Crystal & Symmetry & System & Method & Result & observed \\
\hline
Au$_{12}$CuIn$_3$ & P4/mmm & Sn replacing In (Sn$_{In}$) (site 1 of 2), 1 out of 6 & PET-OMAD-S (machine-learned potential) & substitutional energy 0.28 eV & - \\
In$_3$GaN$_2$As$_2$ & Cm & neutral In antisite on the Ga site (In$_{Ga}$), 48-site supercell, all Δμ = 0 relative to the elemental phases & DFT-r2SCAN & formation enthalpy 0.52 eV & - \\
Cs2BiF6 & Fm-3m & (111) surface, 21.5 Å film & PET-MAD-S 1.6 (machine-learned potential) & surface energy per unit area 0.12 J/m² & - \\
Mg4Au3Ga & P4/mmm & - & DFT-PBEsol & C$_{33}$ 95.15 GPa; C$_{44}$ 51.16 GPa; Poisson's ratio ν$_H$ in the Hill approximation 0.329; polycrystalline P-wave velocity 3.658 km/s; polycrystalline shear wave velocity 1.845 km/s; Θ$_D$ (elastic) 236.8 K & - \\
HfTe & P4/nmm & two-dimensional crystal, 2-layer stack & MS0 & density of states within about 0.2 eV of the Fermi energy 0.681 states/eV per atom & - \\
Sc$_2$RuIr & Fm$\bar{3}$m & (110) surface, t$_{film}$ = 4.5 Å & DFT (LDA) & density of states within about 0.2 eV of the Fermi energy 1.173 states/eV per atom & - \\
RbNaTlBi & R3m & - & DFT-PBEsol & C$_{13}$ 7.23 GPa; C$_{33}$ 16.61 GPa; C$_{44}$ 8.10 GPa; Poisson's ratio ν$_H$ in the Hill approximation 0.268; polycrystalline P-wave velocity 2.069 km/s; polycrystalline shear wave velocity 1.165 km/s & - \\
Fe$_5$RhPt$_2$ & I4/mmm & Pd replacing Rh (Pd$_{Rh}$), 1 out of 4 & DFT-PBEsol & substitutional energy 0.01 eV & - \\
Nb11AsTe4 & Cm & - & r2SCAN-L & density of states within about 0.4 eV of the Fermi energy 0.603 states/eV per atom & - \\
RuGa$_2$ & Fddd & - & DFT-r2SCAN & calculated band-gap energy 0.27 eV & band gap 0.36 eV (polycrystal, 95% dense, Arrhenius fit of resistivity above 500 K) \\
Hf$_2$Cu$_2$SnSiAsP & I2$_1$2$_1$2$_1$ & - & DFT-PBEsol & V/N 16.1 Å3/atom & - \\
VAl$_{12}$ & Im$\bar{3}$ & (001) surface, t$_{film}$ = 3.8 Å & r2SCAN+rVV10 & density of states within about 0.2 eV of the Fermi energy 0.398 states/eV per atom; largest on-site spin moment 2.474 μB & - \\